Ti5Ni6Zn (Immm)
functional: r2SCAN meta-GGA
principal component of the electric field gradient at the zinc site: -1.70 ×10²¹ V/m²
(V_xx − V_yy)/V_zz at the Zn site: 0.58
absolute value of the nuclear quadrupole coupling constant of zinc: 5.03 MHz
max. NQR freq. (Zn): 1.43 MHz

Li2B10H10 (P6422)
functional: r2SCAN meta-GGA
cell volume per atom: 10 Å^3/atom
observed: volume 9.55 Å³/atom (7 K, diffraction)

Zr6InBi (Amm2)
functional: r2SCAN meta-GGA
bulk modulus B: 99 GPa

Sr2ZnGa (P2_1/m)
functional: r2SCAN meta-GGA
perceptual lightness L*: 75
a* coordinate in CIELAB color space: 3
color parameter b*: 2
CIELAB chroma C*: 4

L21 MgNi2Sn, 119Sn Mössbauer resonance
functional: r2SCAN meta-GGA
tin isomer shift referenced to SnO2 or CaSnO3: 1.29 mm/s
QS(Sn): 0.00 mm/s

LiSrScCl6 (P-31c)
functional: r2SCAN+rVV10
valence-band separation E_v1 − E_v2: 0.00 eV

SrP5 (Pnma)
functional: r2SCAN meta-GGA
σ_abs/V for a small spherical nanoparticle in water at λ = 400–700 nm: 8.0 μm²/μm³
σ_abs/V for a small spherical nanoparticle in water at λ = 700–1350 nm: 3.1 μm²/μm³

Ca3AuSi2 (P2_1/c)
functional: r2SCAN meta-GGA
nearest-neighbour bond length d(Au–Si): 2.45 Å
minimum Si–Si interatomic distance: 2.49 Å
nearest-neighbour bond length d(Ca–Si): 2.93 Å